C22H8S6 (P-1): theory against experiment

Volume
- calculated, r2SCAN+D3(BJ): 11.92 Å³/atom
- calculated, HSE06+D3: 12.51 Å³/atom
- calculated, rVV10: 11.95 Å³/atom
- calculated, PBEsol+D3(BJ): 11.26 Å³/atom
- measured: 12.17 Å³/atom (298 K, diffraction)